First-principles data

- CoCu3 (Pm-3m, cubic): DFT (PBEsol) magnetization M 0.3 Bohr magnetons per atom
- FeCoNi (P2/m): vdW-DF magnetization M 1.7 Bohr magnetons per atom [lab value: Fe0.333Co0.333Ni0.333 (alloy, Fm-3m): saturation moment per atom 1.702 μB (5 K, SQUID magnetometry)]